Calculated properties

Calculations on tetragonal Fe2Si3 (P-4c2, #116) with PET-OMat-S+D3(BJ) (machine-learned potential) yield a volume of 11.6 Å³ per atom.

With GLLB-SC, we obtain for trigonal Zn2Cd2S3Se (P3m1, #156) a mean electron effective mass of 0.17 electron masses.

With r2SCAN, we obtain for monoclinic Mo5Nb2Ti (Cm, #8) (under biaxial strain of -0.8% in the (001) plane) a longest distance from Nb to its first shell of neighbours of 3.275 Å and a strain normal to the (001) plane of 0.752 %.

Calculations on cubic Sn3MnTe4 (Pm-3m, #221) with SevenNet-0 (machine-learned potential) (remark: not the ground state) yield a formation energy of -0.17 eV per atom.

With r2SCAN+D3(BJ)-ATM, we obtain for trigonal AlGa2PAs2 (P3m1, #156) (under biaxial strain of +1% in the (0001) plane) a lowest optical phonon at the zone centre (negative if imaginary) of 64.25 cm⁻¹ and a mean electronic relative permittivity of 9.754.

With PBE, we obtain for tetragonal NbTiSr2O6 (P4/mmm, #123) a volume of 12.9 Å³ per atom.

Calculations on pyrite-type CdS2 with PBEsol yield a bulk modulus of 75 GPa.

Calculations on a nanosheet of SnSe with PBEsol yield an ionization potential of 4.13 eV.

With PBEsol, we obtain for trigonal GaScYN3 (P3m1, #156) (under biaxial strain of -3.6% in the (0001) plane) a lowest optical phonon at the zone centre (negative if imaginary) of 104.7 cm⁻¹, a mean electronic relative permittivity of 10.26 and a long-wavelength refractive index (mean over directions) of 3.203.

Calculations on Rb2Te (P63/mmc) with LDA yield a hole mass (harmonic mean over directions) of 0.415 m_e.

With PBEsol, we obtain for GeSi5N8 (Pm) (+2.4% uniaxial strain along [001], other dimensions held) a calculated band gap of 3.77 eV.

With PBE, we obtain for rhombohedral Al4NiCoRu2 (R-3m, #166) (+2.4% strain applied along the [0001] axis) a mean transverse strain of -0.555 %.

Calculations on α-Cs3Sb2Cl9 (P321, #150) (under biaxial strain of -1.5% in the (11-20) plane) with PBE yield a lattice constant a of 7.759 Å, a lattice constant c of 9.346 Å, a density of 3.229 g/cm³, a mean distance to the nearest neighbour of 2.857 Å, a shortest distance from Cs to its first shell of neighbours of 3.754 Å and a longest distance from Cs to its first shell of neighbours of 4.112 Å. Experimentally, unstrained Cs3Sb2Cl9 (P321) has a = 7.633, c = 9.345 Å (diffraction).

Calculations on monoclinic Mo2S3Se (P2_1/m, #11) (under biaxial strain of -2.4% in the (001) plane) with PET-OMat-S+D3(BJ) (machine-learned potential) yield a volume of 17.4 Å³ per atom.

Calculations on cubic PbCsCl3 with r2SCAN yield a mean electron effective mass of 0.28 electron masses.

Calculations on monoclinic YAs3O8 (Cm, #8) with PBEsol yield a formation energy of -1.66 eV per atom.